HgCd3O4 [No. 31] | Boltzmann equation in r2SCAN | share of the lattice thermal conductivity that is tunnelling between modes at 300 K by the Boltzmann equation in r2SCAN: 14.79 % | mean width of the phonons, as a share of their frequency, in r2SCAN at 300 K: 3.5 %
chalcopyrite AgGaSe2 | Boltzmann equation in r2SCAN | share of the lattice thermal conductivity that is tunnelling between modes at 300 K by the Boltzmann equation in r2SCAN: 15.40 % | ratio of the best direction's lattice thermal conductivity to the worst's at 300 K by the Boltzmann equation in r2SCAN: 1.14 | lattice thermal conductivity in its worst direction at 300 K by the Boltzmann equation in r2SCAN: 0.73 W/(m K) | mean width of the phonons, as a share of their frequency, at 300 K by the Boltzmann equation in r2SCAN: 5.09 % | mean lattice thermal conductivity in r2SCAN at 300 K: 0.802 W/(m K) [measured: thermal conductivity 1 W/(m K) (295 K)]